We ran r2SCAN+D3(BJ) on a 2D sheet of 1T-hafnium disulfide (2-layer stack) and found that its hole effective mass (harmonic mean over directions) is 0.273 m_0.
When ordered InGa0.5Al1.5PN2 (P1) is calculated with SevenNet-0 (machine-learned potential), the polycrystalline P-wave velocity is 5.780 km s⁻¹, the aggregate shear-wave velocity VS is 2.920 km s⁻¹ and the Debye temperature from elastic wave velocities is 392.9 K.
We ran r2SCAN+SOC on PbSn4 (I-4m2) (remark: doubtful: it includes the strain energy of another functional's geometry) and found that its heat of formation is 0.06 eV atom⁻¹.
When the (11-20) facet of HgGeNAs (P3m1) (5.8 Å thin film) is calculated with TPSS (remark: doubtful: the gap is so narrow that the bands may be crossed or inverted), the calculated minimum vertical band gap is 0.635 eV.
When GeBi2Sb2Te7 (P3m1) is calculated with HSE06@PBE, the calculated largest spacing between adjacent energy levels near the Fermi level is 0.464 eV and the calculated E_LUMO − E_HOMO is 0.464 eV.
We ran MACE-MPA-0+D3(BJ) (machine-learned potential) on the (100) surface of ZrS2 (Pca21) (6.4 Å film) and found that its surface formation energy is 1.27 J m-2.
When ordered ZnSe0.5Te0.5 (P3m1) is calculated with HSEsol, the calculated minimum vertical band gap is 1.391 eV. In experiments on ZnSe0.5Te0.5 (alloy, F-43m), the band gap is 2.12 eV.
We ran PBEsol+D3(BJ) on C substituting for N in Sr2NBr (R-3m) (1 in 7) and found that its net magnetic moment of the simulation cell (spin only) is 0.999 Bohr magnetons and its largest local spin magnetic moment μ_spin is 0.314 Bohr magnetons.
When ordered Hf0.5Ti0.5N (P4/mmm) is calculated with PBEsol, the DOS within ~0.2 eV of EF is 0.401 states/eV per atom and the ⟨vF⟩ is 7.480 10⁵ m/s.
When a (110) thin film of ScAu2In (approximately 7 Å thick, with Ag on the outermost Au sites) is calculated with r2SCAN, the calculated band-gap energy is 0.00 eV.
When the (110) facet of B3 aluminum arsenide (6.1 Å thin film) is calculated with HSE06@PBE, the electron affinity is 4.82 eV. Measurements on AlAs (F-43m) find an electron affinity of 3.5 eV (300 K).
We ran r2SCAN+rVV10 on the (11-20) facet of CoNi (R-3m) (3.7 Å thin film) and found that its work function is 4.43 eV.
When an arsenic atom occupying a germanium lattice site in dicobalt germanide (Pnma) (with 25% arsenic) is calculated with PBEsol, the length of lattice vector a is 4.989 angstrom, the b-axis lattice constant is 3.754 angstrom, the unit-cell edge length c is 7.126 angstrom, the average of the 10 shortest interatomic distances from the doping site is 2.433 angstrom and the ΔV_atom/V_atom is 0.362 %.
When the (110) facet of InBTeF4 (F-43m) (10.9 Å thin film) is calculated with PET-MAD-S 1.6 (machine-learned potential) (remark: doubtful: the cells may differ in a second way, such as a distortion that only some of them made, so their differences needn't come from the stated change), the surface formation energy is -0.82 J m-2.
We ran PBE on a sheet of PdTaNbSe6 (Cm) (1 layer) and found that its work function is 5.22 eV.
We ran PBE on the (110) surface of FeAl (Pm-3m) (10.1 Å film) and found that its DOS within ~0.2 eV of EF is 0.982 states/eV per atom, its spin polarization ratio near the Fermi energy is -54.09 % and its largest local spin magnetic moment μ_spin is 1.903 Bohr magnetons.
We ran PBE on the (100) facet of B19 TiPt (9.3 Å thin film) and found that its work function is 4.31 eV.
We ran PBEsol on the (0001) facet of Mn3Sn (P63/mmc) (4.2 Å thin film) and found that its DOS within ~0.2 eV of EF is 1.385 states/eV per atom, its spin polarization ratio near the Fermi energy is 13.38 % and its largest local spin magnetic moment μ_spin is 2.685 Bohr magnetons.
We ran PBEsol on MgBe2PN (C2/m) and found that its heat of formation is -0.60 eV atom⁻¹.
When the (10-10) facet of wurtzite gallium nitride (8.4 Å thin film) is calculated with HSE06@PBE, the calculated band-gap energy is 2.64 eV. Measurements on bulk GaN (2H, P63mc) find a band gap of 3.44 eV (direct).
When the (11-20) surface of CaFI (P63/mmc) (5.5 Å film) is calculated with SevenNet-0 (machine-learned potential), the surface formation energy is 0.12 J m-2.
When a neutral Si vacancy in Ge7Si (R3m) (32-atom cell, Si-rich) is calculated with PBE (remark: doubtful), the defect formation energy is 1.98 eV.
We ran SevenNet-l3i5 (machine-learned potential) on cubic La2O3 (Ia-3) and found that its heat of formation is -3.47 eV atom⁻¹. Measurements on La2O3 (hexagonal, P-3m1) find a formation enthalpy of -428.7 kcal/mol, or -3.718 eV/atom (298.15 K).
When C (Ia-3) is calculated with r2SCAN, the V/N is 5.6 Å³/atom. Experiment gives C (Fd-3m) a volume of 5.67 Å³/atom (303 K, diffraction).
We ran PBE+D2 on a neutral indium vacancy in B1 indium phosphide (supercell of 32 atoms) and found that its DOS within ~0.4 eV of EF is 0.540 states/eV per atom.
When SnTi2S6 (P-3m1) is calculated with PBE0, the calculated largest spacing between adjacent energy levels near the Fermi level is 1.515 eV and the calculated E_LUMO − E_HOMO is 1.515 eV.
When a 2D sheet of ordered BiSbSeS0.5Te1.5 is calculated with PBE, the largest normal-mode wavenumber at the simulation cell's Brillouin-zone center is 228.3 1/cm and the enthalpy of mixing from the two-dimensional end members Bi2Sb2Se3Te3 and Bi2Sb2S3Te3 of the same structure type is -0.882 meV atom⁻¹.
We ran MACE-MPA-0+D3(BJ) (machine-learned potential) on the (11-20) facet of Al2NP (P3m1) (3.5 Å thin film) and found that its surface formation energy is 0.95 J m-2.
When the (100) surface of FeB-type HfSi (Pnma) (6.8 Å film) is calculated with r2SCAN+rVV10, the calculated band-gap energy is 0.00 eV.
We ran PBE on the (001) facet of ordered Ge0.4Si0.6 (C2/m) (10.6 Å slab, dangling bonds saturated with H) and found that its calculated minimum vertical band gap is 1.089 eV.
We ran SevenNet-0+D3(BJ) (machine-learned potential) on Mg2OsH6 (Fm-3m) and found that its V/N is 8.0 Å³/atom.
We ran r2SCAN on Nb2CN (P4/mmm) and found that its calculated band-gap energy is 0.00 eV.